As2 Ba2 Li1 Na1 [P-62m], (10-10) plane strained biaxially by -3% by HSE06@PBE → calculated smallest direct gap 1.286 eV
Sn2GeSi3N8 [C2], +0.8% biaxial strain in the (001) plane by PBEsol+D3 → calculated smallest direct gap 1.775 eV
h-boron nitride [P63/mmc] by HSE06@PBE → calculated smallest direct gap 4.833 eV; vs experimental value: BN (hexagonal layered, P63/mmc): smallest direct gap = 6.36 eV (film, 300 K, photocurrent excitation spectroscopy)
H2 Mg1 Mo1 O5 [P-1], +2% axial strain in the [001] direction by PBE0@PBE → calculated smallest direct gap 6.673 eV
zinc-blende SiGe by GW (G0W0@LDA) → calculated smallest direct gap 2.215 eV
alpha-cristobalite silica [P41212] by HSE → calculated smallest direct gap 7.396 eV; vs experimental value: SiO2 (P42/mnm): optical gap = 8.75 eV (single crystal, 290 K, optical absorption threshold)
WSeTe [P-6m2] by LDA+SOC → calculated smallest direct gap 0.441 eV
2H-gallium phosphide by GW (G0W0@PBEsol) → calculated smallest direct gap 1.989 eV; vs experimental value: GaP (P63mc): band gap = 2.19 eV (nanostructure, film, 10 K, photoluminescence excitation)
B2 N1 P1 [P-6m2], at 4.5 GPa by LDA → calculated smallest direct gap 0.265 eV
Ca1 O6 Sr1 Zr2 [P4/mmm] by PBE+U → calculated smallest direct gap 3.581 eV
Cd6Te5Se [P31m], +2.4% biaxial strain in the (0001) plane, other dimensions held by HSE06@PBE → calculated smallest direct gap 1.098 eV
2H-SnS2 [P-3m1], +1.6% biaxial strain in the (0001) plane by LDA → calculated smallest direct gap 1.048 eV; vs experimental value: unstrained SnS2 (CdI2 type, P-3m1): smallest direct gap = 2.88 eV (single crystal, forbidden direct transitions, optical absorption)
4H diamond (carbon) by SCC-DFTB (tight binding) → calculated smallest direct gap 6.791 eV; vs experimental value: C (diamond): smallest direct gap = 7.3 eV (E0' transition)
Al2 As1 P1 [Cm], +1.6% equibiaxial strain in (001), other strain components zero by HSE06@PBE → calculated smallest direct gap 2.501 eV
zinc-blende aluminum antimonide by rSCAN → calculated smallest direct gap 2.026 eV; vs experimental value: smallest direct gap = 2.3 eV (300 K)
InNbC2 [P63mc], -1.2% biaxial strain in the (11-20) plane by HSE06@PBE → calculated smallest direct gap 1.670 eV
2H-WSe2 [P63/mmc] by GW (G0W0@LDA) (remark: doubtful) → calculated smallest direct gap 1.924 eV; vs experimental value: smallest direct gap = 1.69 eV (0 K, reflectance of the A exciton)
C4 Hf1 Si3 [P3m1], at 15 GPa by HSE06@PBE → calculated smallest direct gap 2.084 eV
1T-hafnium disulfide by GW (G0W0@LDA) → calculated smallest direct gap 2.812 eV
Ge1 O4 Zn3 [R3m] by vdW-DF → calculated smallest direct gap 0.844 eV
Cs2SrGeI6 [P4/mmm], at 1.5 GPa by HSEsol → calculated smallest direct gap 1.793 eV
hafnium titanate [P21/m] by HSE03 → calculated smallest direct gap 4.258 eV
Mg1 O6 Zn5 [P3m1], +3% axial strain in the [1-100] direction by HSE06@PBE → calculated smallest direct gap 2.741 eV
Ag2 Nb1 O6 Ta1 [R3] by mBJ → calculated smallest direct gap 1.874 eV